| Formula | Symmetry | Case | Theory | Remark | Result | measured |
|---|---|---|---|---|---|---|
| AgBC4N4 | P-43m, No. 215 | biaxially strained by +0.8% in the (001) plane | r²SCAN+rVV10 | - | threshold energy for strong absorption (10 per micrometer) 4.669 eV; optical reflectance for 589 nm light 6.164 %; 589 nm refractive index 1.661; extinction coefficient k at 589 nm 0.000; 193 nm refractive index 1.615; extinction coefficient k at 193 nm 0.007 | - |
| Pt3Ni2 | P-1 | spins ferromagnetic | DFT (PBEsol) | - | near-Fermi-level density of states (DOS, window half-width ≈ 0.2 eV) 1.567 states/eV per atom; spin polarization around the Fermi energy -44.51 %; largest single-site spin moment (m_max) 0.744 μB | - |
| RhAgCu2 | Pmm2, No. 25 | - | r²SCAN+SOC | - | near-Fermi-level density of states (DOS, window half-width ≈ 0.2 eV) 0.665 states/eV per atom | - |
| Ti10B5CSi4 | Pm, No. 6 | ε = +1% along [100], all other strain components zero | r²SCAN+D3(BJ) | - | near-Fermi-level density of states (DOS, window half-width ≈ 0.4 eV) 0.435 states/eV per atom; strain energy 0.894 meV/atom; stress along the uniaxial loading direction (positive for tension) 2.414 GPa | - |
| Mn2B | I4/mcm, No. 140 | at 4 gigapascals | r2SCAN meta-GGA | - | mean atomic volume 8.5 A^3/atom | Mn2B (I4/mcm) at ambient pressure: volume 9.29 Å³/atom (diffraction) |
| LaScO3 | R-3c | - | r2SCAN meta-GGA | - | ΔEf -3.86 eV/atom | - |
| LaAu4Al3 | P4/mmm, No. 123 | in the LaAu4Ga3 lattice | HSE06 hybrid DFT | - | c11 143.2 GPa; c12 57.13 GPa; c13 77.73 GPa; c33 171.9 GPa; Poisson's ratio (Voigt–Reuss–Hill average) 0.355; longitudinal wave speed cL in a polycrystal 3.658 km/s | - |
| TaWGe2Si2 | C2/m, No. 12 | at 2.5 gigapascals | SCAN+rVV10 | - | near-Fermi-level density of states (DOS, window half-width ≈ 0.2 eV) 0.225 states/eV per atom | - |
| Mn4Ni5 | I4/mmm | -1.5% biaxial strain in the (001) plane | CHGNet 0.3.0 (machine-learned potential) | not the ground state | strain energy 1.936 meV/atom; half-trace of the in-plane stress tensor (compression negative) -1.742 GPa | - |
| AlS | Cmcm, No. 63 | in the GaS lattice | AK13 | - | directionally averaged hole effective mass (harmonic mean) 0.895 m0 | - |
| Ag2InGaO4 | P-3m1 | - | SevenNet-0 (machine-learned potential) | without LO-TO splitting | highest Γ-point phonon frequency 628 cm⁻¹ | - |
| Pt3Fe2Ni2 | Imm2, No. 44 | at 15 gigapascals | DFT (PBEsol) | - | unit cell dimension a 2.633 angstrom; lattice parameter b 3.476 angstrom; unit-cell edge length c 18.56 angstrom; theoretical density 15.92 g/cm³; avg. NN distance rNN 2.483 angstrom; ⟨dNN⟩ (Pt site, 12-fold coordination) 2.618 angstrom | - |
| MnCoGa | I4mm, No. 107 | - | HSE06 hybrid DFT | - | near-Fermi-level density of states (DOS, window half-width ≈ 0.2 eV) 0.232 states/eV per atom; spin polarization around the Fermi energy -3.21 %; largest single-site spin moment (m_max) 3.982 μB | - |
| Sr3CoC3P2N | Pm | - | DFT (PBEsol) | - | ΔEf -0.34 eV/atom | - |
| CaGe2Te3 | Immm, No. 71 | - | r2SCAN meta-GGA | - | mean atomic volume 28.9 A^3/atom | - |
| MgIrAgIn | P-42m | - | vdW-DF-cx | doubtful: it includes the strain energy of another functional's geometry | ΔEf -0.17 eV/atom | - |
| WRu6Si5 | Cmmm, No. 65 | - | HSE06 hybrid DFT | - | near-Fermi-level density of states (DOS, window half-width ≈ 0.4 eV) 0.453 states/eV per atom | - |
| Ag2HgSiS2Te2 | Aem2, No. 39 | - | DFT (PBEsol) | - | calculated minimum direct band gap 0.587 eV | - |
| hexagonal GdPdAl | - | - | HISS | - | near-Fermi-level density of states (DOS, window half-width ≈ 0.2 eV) 0.523 states/eV per atom; spin polarization around the Fermi energy 6.62 %; largest single-site spin moment (m_max) 7.175 μB | - |
| Pt3CuGe6 | R-3m, No. 166 | - | PET-OMat-S (machine-learned potential) | - | bulk elastic modulus 111 GPa | - |
| Sr4Al2Ge2AsP | Pm, No. 6 | - | r²SCANh | - | threshold energy for strong absorption (10 per micrometer) 1.537 eV; optical reflectance for 589 nm light 33.49 %; 589 nm refractive index 3.376; 193 nm refractive index 1.392; extinction coefficient k at 193 nm 1.990 | - |
| MgV2Se4 | Fd-3m, No. 227 | - | r2SCAN meta-GGA | - | near-Fermi-level density of states (DOS, window half-width ≈ 0.4 eV) 0.668 states/eV per atom; spin polarization around the Fermi energy 99.32 %; largest single-site spin moment (m_max) 2.010 μB | - |
| Ti3VRu2Si4 | Amm2, No. 38 | uniaxial [010] strain of +3% | MACE-MPA-0 (machine-learned potential) | doubtful: it relaxed to a cell whose proportions differ from the given one's by over 8% | strain energy 8.988 meV/atom; stress along the uniaxial loading direction (positive for tension) 6.611 GPa | - |
| La2Ti2SiO9 | C2/m, No. 12 | - | r2SCAN meta-GGA | - | mean atomic volume 12.5 A^3/atom | volume 12.42 Å³/atom (diffraction) |